Calculated properties

- Al5P3As2, (010) film, about 8 Å thick ({110} on the underlying cubic axes): DFT (PBEsol) VBM depth below vacuum 5.6 eV
- AgTeI [C2/m], (100) surface, 10.9 Å film: DFT (LDA) conduction band minimum below the vacuum level 5.2 eV
- (110)-oriented cubic Nb3Cr surface [Fm-3m, #225], 6.7 Å film: MACE-MPA-0 (machine-learned potential) E_surf 2.1 J/m²
- tetragonal Rb2PdH4 [I4/mmm, #139], cesium dopant on a rubidium site (Cs_Rb), 1 in 8: DFT (r2SCAN) calculated largest spacing between adjacent energy levels near the Fermi level 2.935 eV, calculated HOMO-LUMO gap 2.935 eV
- Ta2Nb4As3P3 [Cm], neutral Nb vacancy (site 4 of 4), 36-atom cell, from the pure elements: DFT (PBEsol) E_form 4.2 eV
- MnFe3PdNi5 [Pmm2]: DFT (LDA) (remark: doubtful: it includes the strain energy of another functional's geometry) E_f 0.0 eV per atom
- rhombohedral Rh3Cu5 [R-3m, #166], neutral nitrogen in an interstitial position (N_i), 32-atom cell, Rh-rich: optPBE-vdW (remark: doubtful: it includes the strain energy of another functional's geometry) E_form 1.1 eV
- tetragonal La2Pt3GaSi4 [P-4m2, #115], neutral silicon vacancy defect (Vac_Si) (site 1 of 3), 30-atom cell, from the pure elements: DFT (PBEsol) E_form 2.3 eV
- orthorhombic cesium tetrachloroferrate(III) [Pnma, #62], neutral lithium in an interstitial position (Li_i), 24-atom cell, from the pure elements: WC (remark: doubtful: it includes the strain energy of another functional's geometry) E_form -2.3 eV
- (101)-oriented tetragonal Sc3NiZn2 surface [P4/mmm, #123], 12.3 Å film: DFT (PBEsol) E_surf 1.6 J/m²
- trigonal In3GaN4 [P3m1, #156], silicon dopant on a nitrogen site (Si_N) (site 2 of 4), 1 in 16: DFT (LDA) (remark: doubtful: it includes the strain energy of another functional's geometry) ΔE_sub 3.8 eV
- V3Co [Pm-3n], Ca substituting for V, 1 in 24: DFT (PBEsol) ΔE_sub 4.0 eV
- CaGa2As2O7 [R32], S substituting for O (2-fold site), 1 in 21: DFT (r2SCAN) ΔE_sub 2.6 eV
- GeC [P2/m], sheet, 2 layers: HISS calculated VBM–CBM gap 0.8 eV
- orthorhombic Ca2CdBi2 [Cmc2_1, #36]: hybrid DFT (HSE06) E_f -0.8 eV per atom
- wolframite-type scandium tantalate, hafnium dopant on a scandium site (Hf_Sc), 1 in 4: MACE-MPA-0 (machine-learned potential) ΔE_sub 0.0 eV
- tetragonal Nb4VGa3 [I4/mcm, #140]: DFT (r2SCAN) DOS within ~0.4 eV of EF 0.632 states/eV per atom
- hexagonal TiPd2In [P6_3/mmc, #194]: DFT (PBEsol) lowest zone-centre optic mode frequency (negative when imaginary) 59.06 cm⁻¹
- hexagonal UPt3: DFT (r2SCAN) DOS within ~0.2 eV of EF 1.044 states/eV per atom, electron spin polarization in an energy window around EF 79.17 %, maximum local spin moment 1.854 μB; vs expt.: ordered moment 0.02 μB (MgCd3 type, for U, approximate value, neutron diffraction)
- orthorhombic MgCoCuO4 [Imma, #74]: r2SCAN+rVV10 calculated HOMO-LUMO gap 0.000 eV
- NbNi2Al [P4/mmm], (110) surface, 17.6 Å film: DFT (LDA) calculated VBM–CBM gap 0.0 eV; vs expt.: bulk NbNi2Al (Fm-3m): band gap 0 eV (a metal, no gap)
- tetragonal Sc2Cu2Bi [P4/mbm, #127]: DFT (PBEsol) elastic constant C33 118.8 GPa, elastic constant C44 51.66 GPa, Poisson's ratio (Voigt–Reuss–Hill average) 0.284, longitudinal wave velocity of the polycrystalline aggregate 4.423 km s⁻¹, vt (polycrystal) 2.428 km s⁻¹, Debye temperature from elastic constants 305.0 K
- Ti2GaGe3, (010) slab, about 11 Å thick (on the ordered crystal's own axes): hybrid DFT (HSE06) calculated VBM–CBM gap 0.0 eV
- (100)-oriented tetragonal barium copper sulfur fluoride surface [P4/nmm, #129], 12.1 Å film: hybrid DFT (HSE06) calculated VBM–CBM gap 2.8 eV; vs expt.: bulk BaCuSF (P4/nmm): band gap 3.2 eV (optical measurement)